* S [P3121]: PBE+D3(BJ) calculated VBM–CBM gap 1.77 eV; vs measured: S (Fddd): band gap 2.65 eV (direct)
* C54 TiGe2 [Fddd]: PBEsol density of states N(E) averaged over approximately EF ± 0.2 eV 0.356 states/eV per atom
* Ti3Zn [Pm-3m], lattice parameters set to Ti3Au values: PBEsol bulk modulus K 101 GPa
* MgAl2 [Fd-3m], +1.5% (001) biaxial strain, out-of-plane dimension fixed: MEAM (force field) (remark: without LO-TO splitting) highest optical phonon frequency at Γ 391 cm^-1
* ZnAl [R-3m]: r2SCAN density of states N(E) averaged over approximately EF ± 0.2 eV 0.290 states/eV per atom, average vF 14.97 10⁵ m/s
* AlF3 [Pm-3m]: LDA me* 0.55 m_e
* B2 MgAu [Pm-3m]: PBEsol volume per atom 17.3 Å³/atom; vs measured: volume 17.48 Å³/atom (diffraction)
* Ga2Al2AsSb3 [R3m]: PBEsol calculated minimum vertical band gap 0.279 eV
* CaMgO2 [Fd-3m]: rigid-ion Morse (force field) volume per atom 11.6 Å³/atom
* FePtPdNi [Pmmm]: PBE (remark: doubtful: it includes the strain energy of another functional's geometry) formation enthalpy -0.14 eV atom⁻¹
* B2 NiZr: PBEsol volume per atom 15.9 Å³/atom; vs measured: NiZr (Cmcm): volume 16.65 Å³/atom (diffraction)
* BeCd3O4 [P3m1]: PBEsol volume per atom 13.7 Å³/atom
* TaRuRhCo [Pmmm], at 7.5 GPa: PBE maximum distance from Ta to its first-shell neighbors 2.689 Å, relative volume change -2.668 %
* RuIr2Co3 [P3m1]: PW91 calculated VBM–CBM gap 0.00 eV
* L12 AuCu3 [Pm-3m]: r2SCAN density of states N(E) averaged over approximately EF ± 0.2 eV 0.250 states/eV per atom, G_VRH 52.07 GPa, Young's modulus E in the Hill approximation 141.1 GPa, elastic tensor component C11 201.9 GPa, elastic tensor component C12 141.2 GPa, elastic tensor component C44 74.76 GPa; vs measured: C11 190.7 GPa (fcc, single crystal, ordered), C12 135 GPa (L1_2, single crystal, 298 K), C44 66.3 GPa (single crystal); AuCu3 (fcc, Fm-3m): Young's modulus 114.74 GPa (polycrystal)
* TiGe2TaO6 [Fm-3m]: r2SCAN density of states N(E) averaged over approximately EF ± 0.2 eV 0.442 states/eV per atom
* ZrSi3O8 [R3m], at a pressure of 0.5 GPa: WC volume per atom 20.1 Å³/atom
* PdIn [Pm-3m]: r2SCAN a 3.272 Å, mass density 10.49 g/cm^3, mean nearest-neighbour distance 2.833 Å; vs measured: a = 3.243 Å
* PbZrO3 [P4mm], on the lattice of PbTiO3: MS2 me* 0.28 m_e
* BaTiO3 [Amm2], -1.2% biaxial strain in the (001) plane: PBEsol εs 75.2; vs measured: unstrained BaTiO3 (orthorhombic perovskite, Amm2): static permittivity 800 (213 to 268 K, approximate, below 100 MHz)
* Mg6S5Te [P3m1]: PBEsol formation enthalpy -1.28 eV atom⁻¹
* W2Mo2S7Se [Cm], -1.2% equibiaxial strain in (100): PET-OMat-S+D3(BJ) (machine-learned potential) volume per atom 17.5 Å³/atom
* GeS2 [P42/nmc], -4.5% (001) biaxial strain, out-of-plane dimension fixed: HSE06@PBE calculated minimum vertical band gap 2.753 eV
* Mg4SeTe3 [Pmm2]: HSE06@PBE calculated VBM–CBM gap 2.82 eV